First-principles data

HSE predicts that the (010) surface of BiAsO4 [P21/c] (ending in half a plane of O over O, BiO, As, O, O, As, BiO, O, 2 O and O, from the bulk band edges) has an ionization potential of 8.64 eV. r²SCAN predicts that a Ba5Si2N6(001) slab [#19] (Ba termination above BaN, from the bulk band edges) (remark: The ionisation energy lies outside the usual range, so it may be wrong) has an ionization potential of 1.28 eV. HSE gives a GaAlP2(112) slab [#115] (GaAlP2 termination above GaAlP2, from the bulk band edges) an ionization potential of 5.99 eV. Measurements on SnI2 (C2/m) find an ionisation energy of 5.64 eV (film, UPS). HSE predicts that the (100) surface of stannous iodide (SnI2) [#12] (I termination above I and Sn, from the bulk band edges) has an ionization potential of 6.00 eV. r²SCAN+U predicts that a SrV3O8(101) slab [#12] (2 O termination above 2 O and V, from the bulk band edges) has an ionization potential of 6.48 eV. r²SCAN predicts that the (11-23) surface of YSc3(BO3)4 [R32] (ending in half a plane of O over half a plane of Sc, B, 2 O, 2 O (out of 3 O), half a plane of B, Sc, 2 O, 2 O and B, from the bulk band edges) has an ionization potential of 7.06 eV. HSE predicts that a Mg2Ni3O8(001) slab [#12] (Mg termination above 2 O, from the bulk band edges) has an ionization potential of 7.40 eV. HSE predicts that the (110) surface of CuInTeS [Cc] (ending in Cu over S, from the bulk band edges) has an ionization potential of 5.75 eV. HSE predicts that a half-Heusler ThPtSn(111) slab (Sn termination above Pt, from the bulk band edges) has an ionization potential of 4.75 eV. HSE predicts that a chalcopyrite GaAlAs2(102) slab (GaAlAs2 termination above GaAlAs2, from the bulk band edges) has an ionization potential of 5.56 eV. HSE predicts that a Ge5Si11(100) slab [#8] (GeSi3 termination above Ge2Si2, GeSi3 and GeSi3, from the bulk band edges) has an ionization potential of 5.08 eV. r²SCAN gives the (10-1) surface of CuWO3F2 [P21/m] (ending in 2 F over W, from the bulk band edges) an ionization potential of 7.80 eV. When SnO (P4/nmm) is measured, the ionisation energy is 4.65 eV (film, p-type, measured in air, photoelectron spectroscopy in air). r²SCAN+rVV10 predicts that the (111) surface of tin(II) oxide (SnO) [#64] (SnO termination above O, from the bulk band edges) has an ionization potential of 5.06 eV. HSE gives a Sr4Te3S(010) slab [#13] (Sr2TeS termination above 2 Sr, from the bulk band edges) an ionization potential of 4.61 eV. r²SCAN+rVV10 gives the (20-1) surface of Ag2In2TeS3 [C2] (ending in Ag over S, from the bulk band edges) an ionization potential of 5.68 eV. HSE gives a NaSr3SbO6(11-20) slab [#167] (2 Sr termination above 2 O, from the bulk band edges) an ionization potential of 4.83 eV. HSE predicts that the (011) surface of thallium lead triiodide (TlPbI3) [#63] (I termination above I and I, from the bulk band edges) has an ionization potential of 6.59 eV. r²SCAN predicts that a Ca6HfO8(210) slab [#225] (O termination above Ca4O2, from the bulk band edges) has an ionization potential of 4.71 eV. r²SCAN gives the (110) surface of PtAs2 [Pa-3] (ending in As over Pt2As2, from the bulk band edges) an ionization potential of 5.08 eV. Measurements on SiC (cubic, F-43m) find an ionisation energy of 7 eV (photoemission threshold). r²SCAN predicts that a 57R-carborundum(01-12) slab (SiC (out of Si4C4) termination above half a layer of Si4C4, half a layer of Si4C4, Si2C2 (out of Si3C3), Si4C3 (out of Si4C4) and Si4C4, from the bulk band edges) has an ionization potential of 5.96 eV. r²SCAN predicts that a Na3NbS4(010) slab [#43] (S termination above S, S and Na, from the bulk band edges) has an ionization potential of 6.37 eV. r²SCAN+rVV10 gives the (001) surface of VS3 [P21/m] (ending in 2 S over V, from the bulk band edges) an ionization potential of 5.15 eV. HSE predicts that a CuInSeS(11-1) slab [#9] (Se termination above In, from the bulk band edges) has an ionization potential of 5.68 eV. HSE predicts that a Na2Pd(NO3)4(100) slab [#14] (O termination above O and N, from the bulk band edges) has an ionization potential of 7.52 eV. HSE gives the (110) surface of Co2Mn3O8 [Pmn21] (ending in O over Mn (out of MnO), O (out of MnO2), MnO (out of MnO2), O (out of MnO), O and MnO, from the bulk band edges) an ionization potential of 7.04 eV. r²SCAN+rVV10 predicts that the (010) surface of Ba3Sb2O [Pbam] (ending in Ba over O, from the bulk band edges) has an ionization potential of 1.85 eV. HSE gives the (11-20) surface of Cd4ZnO5 [R3m] (ending in Cd4ZnO5 over Cd4ZnO5, from the bulk band edges) an ionization potential of 6.36 eV. HSE gives an Ag3Ga2AlSe6(103) slab [#82] (3 Se termination above 3 Ga, from the bulk band edges) an ionization potential of 6.19 eV. HSE gives a CsCu2Br3(010) slab [#63] (Cs termination above Br, from the bulk band edges) an ionization potential of 5.35 eV. r²SCAN+U gives a Ca2Co3O8(010) slab [#2] (O termination above O and Ca, from the bulk band edges) an ionization potential of 5.72 eV. r²SCAN gives the (010) surface of MgB12C2 [Imma] (ending in half a plane of Mg over BC, from the bulk band edges) an ionization potential of 5.23 eV. HSE gives the (100) surface of Sr2CoF6 [P21/c] (ending in F over Sr, F and F, from the bulk band edges) an ionization potential of 5.92 eV.